compound & symmetry & theory & volume [Å³/atom] & measured \\
\hline
KCu4S3 & P4/mmm & PET-OMat-S (machine-learned potential) & 18 & - \\
ordered Hf$_{0.25}$Zr$_{0.5}$Ti$_{0.25}$O$_{2}$ & I-4 & SevenNet-0 (machine-learned potential) & 11 & - \\
ZnGeN2 & P21/c & PBE & 12 & ZnGeN2 (Pna21): volume = 11.40 Å³/atom (diffraction) \\
ScYAl$_{2}$O$_{6}$ & P-3m1 & SevenNet-l3i5 (machine-learned potential) & 11 & - \\